According to r²SCAN, FrMgSb (P6_3/mmc, hexagonal) has a mass density of 4.80 g/cm³ and an energy relative to the most stable decomposition products of 122 meV atom⁻¹.
At the HSE06 level, KNaBaBi3ReO13 (P-3) shows a calculated minimum direct band gap of 2.74 eV and a calculated electronic band gap E_g with SOC included of 2.73 eV.
According to an estimate of Ce³⁺'s light (PBEsol ΔSCF and a learned potential's force constants), La5YSc4Al5SiO23N (C2, monoclinic) (site: La1) has a predicted Stokes shift ΔS of the Ce³⁺ activator of 0.32 eV and an estimated FWHM of each of the two Ce³⁺ emission bands at 300 K of 247 meV.
According to r²SCAN, BaCu4O4 (P4/nbm, tetragonal) has a volume per atom of 14.8 Å³/atom.
At the r²SCAN level, HgPt4Te3 (Cm, monoclinic) shows an energy relative to the most stable decomposition products of 62 meV atom⁻¹ and a density of states at the Fermi energy of 0.40 per eV per atom.
At the r²SCAN level, a neutral N vacancy in LiSi2N3 (Cmc21) shows a ΔM_tot per vacancy of 1 μ_B.
At the r²SCAN level, the (111) surface of La6ZnSnN2 (Fm-3m) shows a specific surface energy of 1.05 J/m2.
At the r2SCAN+rVV10 level, InAsSe3 (P2_1/m, monoclinic) shows a magnetic moment per atom of 0.00 μ_B/atom.
At the r²SCAN level, LiY2SbO6 (P2_1/c, monoclinic) shows a bulk modulus B_0 of 110 GPa.
According to HSE06, KAg2VS4 (I-42m, tetragonal) has a calculated minimum direct band gap of 0.63 eV.
At the HSEsol level, BaGaAlSe4 (I222, orthorhombic) shows a calculated minimum direct band gap of 3.53 eV, a calculated electronic band gap E_g with SOC included of 3.21 eV, a mass density of 4.66 g/cm³ and an energy relative to the most stable decomposition products of 11 meV atom⁻¹.
At the r²SCAN level, Fe2TeO6 (P4_2/mnm, tetragonal) shows a largest atomic magnetic moment of 3.90 μ_B, a magnetization of 0.00 T and an energy change from FM to the most stable non-FM ordering of -128 meV per magnetic atom. When it is measured, the ordered moment is 4.19 μB (powder, for Fe, 4.2 K, neutron diffraction).
According to r²SCAN, Mo10Ru15Ir14Zn21 (C2/m, monoclinic) has a volume per atom of 14.0 Å³/atom.
According to r2SCAN+rVV10, Ba2PbGe2O7(010) (P-1, triclinic) (remark: perhaps lowered by a distortion) has a specific surface energy of 0.48 J/m2.
At the HSE06 level, the point defect v_{Se}^0 in Li4AgGaAs2Se (Cccm, orthorhombic) shows a ΔM_tot per vacancy of 0.00 μ_B.
At the r²SCAN level, VO(AsO4) (P4/n, tetragonal) shows a bulk modulus B_0 of 38 GPa.
At the r²SCAN level, SrTi3O7 (I-4m2, tetragonal) shows a volume per atom of 11.5 Å³/atom.
According to r2SCAN+rVV10, NH4GeCl3 (Pna2_1, orthorhombic) has a bulk modulus B_0 of 13 GPa.
According to r²SCAN, AlP (Pbam, orthorhombic) has a formation energy per atom of -0.55 eV atom⁻¹. In the lab, AlP (F-43m) shows a formation enthalpy of -39.8 kcal/mol (298 K).
At the r²SCAN level, GdAlO3 perovskite (Pnma, orthorhombic) shows a modulus of rigidity of 123 GPa and a Young's modulus of elasticity of 307 GPa. As measured, GdAlO3 (Pnma) has a shear modulus of 120 GPa (perovskite, isotropic aggregate).
According to r2SCAN+U, Sr5Mn5O13 (P4/m) has a volume per atom of 12.3 Å³/atom. In experiments on Sr5Mn5O13 (P4/m), the volume is 12.29 Å³/atom (293 K, diffraction).
At the r2SCAN+rVV10 level, Cs2GaAlTe4 (C2/c) shows a mass density of 4.65 g/cm³, an energy relative to the most stable decomposition products of -5 meV atom⁻¹ and a crystal binding energy relative to isolated atoms of 3.25 eV atom⁻¹.
At the r²SCAN level, CsGaTeS (C2/m, monoclinic) shows a mass density of 4.02 g/cm³, an energy relative to the most stable decomposition products of 27 meV atom⁻¹ and a crystal binding energy relative to isolated atoms of 3.24 eV atom⁻¹.
At the HSE06 level, CaYAlGeO6 (Pc, monoclinic) shows a formation energy per atom of -2.89 eV atom⁻¹.
According to r²SCAN, BiRhS (P2_1/c, monoclinic) has a volume per atom of 21.0 Å³/atom.
At the r²SCAN level, K3AgHgSb2 (Pc, monoclinic) shows a formation energy per atom of -0.44 eV atom⁻¹.
According to r2SCANh, TaCoSi (F-43m, cubic) has a magnetic moment per atom of 0.00 μ_B/atom.
According to r²SCAN, RbKSi4O9 (R3, rhombohedral) has a formation energy per atom of -2.83 eV atom⁻¹.
According to r2SCAN+rVV10, Mg5In4Ga4Se17(211) (I-4, tetragonal) (remark: may be polar) has a specific surface energy of 0.63 J/m2.
According to the study of doping limits (r2SCAN+rVV10, against HSE06's band edges), Li4HgCd3S6 (P4_2cm, tetragonal) has a p-type dopability limit above the valence band edge of 0.94 eV, an E_C − E_F at the n-type doping limit of 0.80 eV and a minimum of the electron and hole doping limits of 0.80 eV.
According to r2SCAN+rVV10, MgTcO4F (C2/c, monoclinic) has a volume per atom of 14.2 Å³/atom.
At the r²SCAN level, TaW8 (I4/mmm, tetragonal) shows a formation energy per atom of -0.05 eV atom⁻¹.